Calculated properties

| Compound | Space group | System | Theory | Remark | Result | expt. |
|---|---|---|---|---|---|---|
| SnGeC14 | P-42m | - | GFN1-xTB (tight binding) | - | bulk modulus 371 GPa | - |
| ZnTe | F-43m | +0.8% uniaxial strain along [001] | PBE0 | - | computed smallest direct gap 2.467 eV | unstrained ZnTe (cubic, F-43m): band gap 2.26 eV (300 K) |
| W2NbS6 | - | sheet, -2% in-plane biaxial strain | r2SCAN+rVV10 | - | density of states within about 0.2 eV of the Fermi level 0.428 states/eV per atom | - |
| Sr3AsSb | Pm-3m | under 1 GPa | BLYP | - | computed band gap 0.19 eV | - |
| VKRbF5 | C2/m | - | r²SCAN | - | net magnetic moment 0.00 μB per atom | - |
| Ge2STe | Pm | biaxially strained by +1.6% in the (001) plane, cell otherwise fixed | GGA-PBE | - | energy relative to the unstrained cell 2.968 meV/atom; mean in-plane stress, positive in tension 1.239 GPa | - |
| B20 RuGe | P213 | - | HSE | doubtful: the step to a band edge, which was taken from another method's bands, may not hold here | computed smallest direct gap 0.651 eV | band gap 0.15 eV (B20 cubic, ceramic, electrical resistivity) |
| NbSe2 | - | sheet | GGA-PBE | without LO-TO splitting | highest zone-center phonon frequency 286 cm⁻¹ | - |
| Al5AsSb4 | R3m | biaxially strained by +2% in the (0001) plane, cell otherwise fixed | PBE+D4 | - | computed band gap 0.34 eV | - |
| Ti3SrBa2O9 | Cmmm | +1.6% strain along the [100] axis, no transverse cell relaxation | r²SCAN | doubtful | hole mass (harmonic mean over directions) 1.254 m_e | - |
| VCaS3 | P4mm | - | MS2 | - | largest spin moment on one atom 1.249 μB | - |
| TiCl4 | P2/c | (001)-plane biaxial strain: -0.8% | PBE+D3(BJ) | - | longest distance from Cl to its first shell of neighbours 2.567 Å; strain normal to the (001) plane 0.423 % | - |
| SnPdAuIn | P3m1 | - | PET-MAD-S 1.6 (machine-learned potential) | - | volume 21.2 Å³ per atom | - |
| PbAl2HfO6 | P4/mmm | at 2 GPa | GGA-PBEsol | - | volume 10.0 Å³ per atom | - |
| NbTaN2 | P3m1 | - | AM05 | - | computed band gap 0.00 eV | - |
| Sn2Si6C5Ge3 | P3m1 | +4.5% [1-100]/[0001] shear strain | vdW-DF-cx | - | density of states within about 0.4 eV of the Fermi level 0.163 states/eV per atom | - |
| LiCuBr2 | - | sheet, +0.5% uniaxial strain in its plane, at right angles to a shortest lattice vector | GGA-PBE | - | energy relative to the unstrained cell 0.033 meV/atom; uniaxial stress, positive in tension 0.079 N/m | - |
| TaFeP2Br2 | P-6m2 | - | PBE+D3(BJ) | - | formation energy -0.30 eV per atom | - |
| PtCu5 | P2/m | - | r²SCAN | - | density of states within about 0.2 eV of the Fermi level 0.299 states/eV per atom | - |
| cubic perovskite ZrCdO3 | - | constrained to the CaZrO3 lattice | GGA-PBEsol | without LO-TO splitting | highest zone-center phonon frequency 609 cm⁻¹ | - |
| TmCd | Pm-3m | on the lattice of TmZn | r²SCAN | - | net magnetic moment 0.78 μB per atom | - |
| Si2CGe | R3m | uniaxially strained by +1.5% along [11-20] | GGA-PBE | - | volume 15.5 Å³ per atom | - |
| Sn2GeSiO8 | P1 | - | SevenNet-l3i5 (machine-learned potential) | - | transverse speed of sound in a polycrystal 4.190 km/s; elastic Debye temperature 630.2 K | - |
| AlNbTiC | P-3m1 | uniaxially strained by +1.2% along [1-100] | GGA-PBEsol | - | energy relative to the unstrained cell 1.757 meV/atom; uniaxial stress, positive in tension 3.396 GPa | - |
| Ga10NiGd2 | I4/mmm | - | PBE+U | - | largest spin moment on one atom 6.930 μB | - |
| Al2InSb2As | Imm2 | - | GGA-PBEsol | - | computed smallest direct gap 0.516 eV | - |
| AlAuInAs3 | Cm | - | PBE+D3(BJ) | - | formation energy 0.00 eV per atom | - |
| hcp Pb | P63/mmc | - | EAM (force field) | - | volume 30.4 Å³ per atom | volume 29.31 Å³/atom (diffraction) |
| Hf2TaSe6 | P-3m1 | on the lattice of Hf2VSe6 | MS2 | - | density of states within about 0.2 eV of the Fermi level 0.280 states/eV per atom | - |
| LiCsH4SO5 | Cm | (001)-plane biaxial strain: -1.5% | HSE06@PBE | - | computed smallest direct gap 6.342 eV | - |
| cubic PbZrO3 | Pm-3m | - | B3LYP | - | computed smallest direct gap 3.954 eV | - |
| In2SeS | Pnma | - | PET-OMat-S+D3(BJ) (machine-learned potential) | - | shear modulus (Hill average) 15.89 GPa; Young's modulus (Hill average) 40.24 GPa; highest zone-centre vibration of the computed cell 280.1 cm⁻¹; energy relative to the Pm order 0.498 meV/atom; Poisson's ratio (Hill average) 0.266 | - |